Calculated properties

BaCu2Se4Sn [Ama2] by HSEsol → calculated Eg (direct) 1.363 eV; vs lab value: optical gap 1.72 eV (roughly, at an unstated temperature)
Ag2F12HfMo [Cmmm], +2% strain along the [010] axis, no transverse cell relaxation by PBE0 (remark: doubtful: the step to a band edge, which was taken from another method's bands, may not hold here) → calculated Eg (direct) 1.519 eV
Sb2Se3, two-dimensional structure, in-plane εxx = εyy = +2% by PBEsol → calculated Eg (direct) 0.720 eV
MgS [P6_3mc] by LDA → calculated Eg (direct) 3.105 eV